[Stillinger-Weber (force field)] cubic cadmium sulphide (space group F-43m): volume = 25 Å³ per atom [experiment: volume = 24.81 Å³/atom (diffraction)]
[DFT-PBE] Sc2SeTe2, nanosheet, in-plane uniaxial ε = +2%, ⊥ shortest lattice translation: electron affinity = 4.6 eV
[DFT-PBEsol] orthorhombic HfZrTi2O8 (space group Pmm2), applied [001]–[010] shear of +3%: mean electron effective mass = 0.73 electron masses
[PET-MAD-S 1.6 (machine-learned potential)] monoclinic InGa5Sb6 (space group Cm) (remark: without LO-TO splitting): highest zone-center phonon frequency = 217 cm⁻¹
[DFT-PBEsol] TaNb2V3N6 (space group Pm), -1% uniaxial strain along [010]: volume = 10 Å³ per atom
[WC] rock-salt niobium monocarbide (space group Fm-3m): density of states within about 0.2 eV of the Fermi level = 0.361 states/eV per atom, mean Fermi velocity = 8.191 10⁵ m/s
[GFN1-xTB (tight binding)] hexagonal diamond tin: volume = 35 Å³ per atom [experiment: Sn (I41/amd): volume = 27.06 Å³/atom (298 K, diffraction)]
[Stillinger-Weber (force field)] cubic CdHg3Te4 (space group P-43m): shear modulus (Hill average) = 15.72 GPa, Young's modulus (Hill average) = 41.97 GPa, elastic constant C11 = 58.23 GPa, elastic constant C12 = 34.48 GPa, elastic constant C44 = 18.96 GPa, Poisson's ratio (Hill average) = 0.335
[LAK] hcp gold (space group P63/mmc): volume = 19 Å³ per atom [experiment: volume = 17.77 Å³/atom (diffraction)]
[DFT-PBE] BiSbTe3, nanosheet, biaxially strained in plane by +4.5%: energy relative to the unstrained cell = 29.13 meV/atom, mean in-plane stress, positive in tension = 2.710 N/m
[LAK] tetragonal HgClI (space group P-4m2) (remark: doubtful): hole mass (harmonic mean over directions) = 0.632 m_e
[PBE+D3(BJ)] trigonal Al4Se3S (space group P3m1), with the lattice vectors of Ga4Se3S: theoretical band gap = 1.0 eV